Computed values

crystal, space group, functional, result, measured
CsK2Au3Bi2, "R-3m, rhombohedral", a fit to the RPA's screening (on r²SCAN's bands), screening parameter μ 1.14 Å⁻¹, -
Na3AuPb4, "Pmmn, orthorhombic", r²SCAN+rVV10, E_f -0.21 eV atom⁻¹, -
InBr, "Pm-3m, cubic", HSEsol, calculated E_g (direct) 1.24 eV; density 5.46 g cm⁻³; energy relative to competing phases 49 meV atom⁻¹, "InBr (Cmcm): smallest direct gap = 2.33 eV (2 K, polarised reflection), density = 4.98 g/cm³"
U2NiP, "Pnma, orthorhombic", r²SCAN, density 12.06 g cm⁻³; energy relative to competing phases 236 meV atom⁻¹; cohesive energy (E_coh) 5.33 eV atom⁻¹; electronic density of states at the Fermi level N(E_F) 1.38 per eV per atom, -
AlSi2P5, "P21, monoclinic", HSE, calculated E_g (direct) 1.27 eV, -
Sm4MgNi2B6, "R-3m, rhombohedral", r²SCAN, E_f -0.48 eV atom⁻¹, -
AgCoF8, C2/m, r²SCAN+U, volume per atom 12.9 Å3/atom, -
SnH4, Fd-3m, rev-vdW-DF2, E_f 0.24 eV atom⁻¹, -
LiPrSn, "F-43m, cubic", r²SCAN, density 5.70 g cm⁻³; energy relative to competing phases 165 meV atom⁻¹; electronic density of states at the Fermi level N(E_F) 0.13 per eV per atom, -
Li2ReAl, "P4/nmm, tetragonal", r²SCAN, E_f -0.15 eV atom⁻¹, -
LiBePO4, "Pc, monoclinic", r²SCAN, E_f -2.69 eV atom⁻¹, -
TaNbN2, "I-4, tetragonal", r²SCAN, volume per atom 10.7 Å3/atom, -
paraelectric SbSI, -, r²SCAN+D4, volume per atom 30.6 Å3/atom, volume = 29.73 Å³/atom (diffraction)
BaSrAg2, P4/nmm, r²SCAN+rVV10, volume per atom 35.1 Å3/atom, -
LiMgPdSn-type ZrVCrAl, -, r²SCAN+rVV10, volume per atom 16.6 Å3/atom, -
NaGa2F7, "I4/mmm, tetragonal", r²SCAN, total magnetic moment per atom 0.00 μB per atom, -